In experiments on ThSi (Pnma), a = 7.88, b = 4.15, c = 5.89 Å (diffraction, on the paper's own axes).
Task: estimate the revPBE result for FeB-type thorium monosilicide.
Answer: lattice constant a 8.007 Å, lattice constant b 4.145 Å and lattice constant c 5.919 Å

As measured, GeO2 (P42/mnm) has a formation enthalpy of -138.6 kcal/mol (tetragonal, 298 K).
Q: What does revPBE+D3 give for rutile germania [P4$_{2}$/mnm, #136]?
A: The formation energy is -1.61 eV/atom.

Experiment gives CdSe (P63mc) a formation enthalpy of -146.8 kJ/mol (α, 298.15 K, Knudsen/torsion effusion).
Q: What does LAK give for wurtzite cadmium selenide [P6$_{3}$mc, #186]?
A: The formation energy is -0.84 eV/atom.

When IrSi (Pnma) is measured, the formation enthalpy is -128.8 kJ/mol, or -0.6675 eV/atom (powder, high-temperature direct synthesis calorimetry).
Q: What does RPA give for orthorhombic iridium monosilicide (at the r2SCAN geometry)?
A: The formation energy is -0.64 eV/atom.

Q: What does revPBE+D3 give for tetragonal sodium thiophosphate?
A: The formation energy is -1.01 eV/atom.

Task: estimate the r2SCAN+D4 result for TlSe-type thallium indium ditelluride.
Answer: formation energy -0.49 eV/atom

When Ti2CS (P63/mmc) is measured, a = 3.2, c = 11.2 Å (hexagonal).
Task: estimate the DFT-r2SCAN result for H-phase Ti$_{2}$CS.
Answer: lattice constant a 3.203 Å and lattice constant c 11.222 Å

In the lab, B4C (R-3m) shows a formation enthalpy of -71.1 kJ/mol (298.15 K).
Task: estimate the revPBE+D3 result for rhombohedral boron carbide [R-3m, #166].
Answer: formation energy -0.03 eV/atom

Task: estimate the r2SCAN+rVV10 result for Ce$_{3}$Ga$_{3}$Ge$_{2}$O$_{10}$S$_{3}$ [P-62c, #190].
Answer: cohesive energy 5.63 eV per atom

When C (Fd-3m) is measured, the smallest direct gap is 7.3 eV (diamond).
Q: What does LC-ωPBE give for C [Fd-3m] (on the r2SCAN structure)?
A: The theoretical least direct gap is 12.21 eV.

Task: estimate the r2SCAN+D3 result for rhombohedral cesium germanium tribromide [R3m, #160].
Answer: formation energy -1.24 eV/atom

Measurements on CoAs3 (Im-3) find a volume of 17.26 Å³/atom (diffraction).
Q: What does DFT-r2SCAN give for skutterudite cobalt triarsenide [Im-3, #204]?
A: The volume is 17.3 Å³/atom.

Measurements on MnCO3 (R-3c) find a formation enthalpy of -892.9 kJ/mol (rhodochrosite, 298.15 K).
Task: estimate the optB86b-vdW result for rhodochrosite (manganese carbonate) [R-3c, #167].
Answer: formation energy -1.54 eV/atom

In experiments on PbSe (Fm-3m), the formation enthalpy is -24.6 kcal/mol, or -0.533 eV/atom (clausthalite).
Task: estimate the BEEF-vdW result for rock salt lead selenide [Fm-3m, #225].
Answer: formation energy -0.59 eV/atom

In experiments on TiRh3 (Pm-3m), a = 3.823 Å (73 to 80 at% Rh, annealed 1500 C).
Q: What does optB88-vdW give for L12 TiRh$_{3}$?
A: The lattice constant a is 3.846 Å.

Q: What does optB88-vdW give for uranium diarsenide [P4/nmm, #129] (remark: in its own antiferromagnetic order)?
A: The magnetic moment is 0.00 μB/atom.